Calculated properties

* InAl2PAs2 [#44], biaxial ε∥ = +1.2%, (010) plane: RPBE+D3 computed smallest direct gap 1.286 eV
* PbZn3S4 [#156]: DFT-LDA mean electron mass 0.58 m_e
* ThRu2Ge2 [#139], +1.6% axial strain in the [110] direction: r2SCAN meta-GGA density of states within about 0.2 eV of the Fermi level 0.431 states/eV per atom, energy relative to the unstrained cell 3.567 meV/atom, uniaxial stress, positive in tension 3.939 GPa
* CdHg2Zn5Te8 [#6]: Stillinger-Weber (force field) lowest optical phonon at the zone centre (negative if imaginary) 33.24 cm⁻¹
* CoNiSi2 [#31], [001]–[010] shear strain: +1.12%: GFN1-xTB (tight binding) energy relative to the unstrained cell 0.494 meV/atom, shear stress 1.088 GPa
* TaWC2 [#166]: GGA-PBEsol volume 10.6 Å³/atom
* In3PAsSb [#8], biaxial ε∥ = +1.5%, (001) plane: optB88-vdW volume 31.5 Å³/atom
* ordered W0.25Mo0.75N [#186], at 5 GPa: r²SCAN+SOC volume 9.9 Å³/atom
* GaAl3As3Sb [#8]: HSE06@PBE computed smallest direct gap 1.710 eV
* ordered Zr0.25Hf0.75O2 [#65]: GGA-PBE computed smallest direct gap 3.749 eV
* SiO2 [#181], -1.2% axial strain in the [1-100] direction: HSE06@PBE computed band gap 7.39 eV; vs measured: unstrained SiO2 (amorphous, fused silica): band gap 9.0 eV (298 K)
* Ag2InGaS4 [I-4]: GGA-PBE volume 23.6 Å³/atom
* Ga3AlN2As2 [Cm]: GGA-PBE mean distance from the N site to its 4 nearest neighbours 2.098 Å
* EuCd2PSb [#156]: GGA-PBEsol computed band gap 0.00 eV
* Ga2CS [#160], +2% uniaxial deformation along [0001], cell otherwise fixed: MS2 computed band gap 1.10 eV
* orthorhombic SiS2: PBE+D3(BJ) (remark: without LO-TO splitting) top optical phonon 612 cm-1; vs measured: highest zone-centre phonon 630 cm⁻¹ (bulk chain structure of edge-sharing tetrahedra, Raman)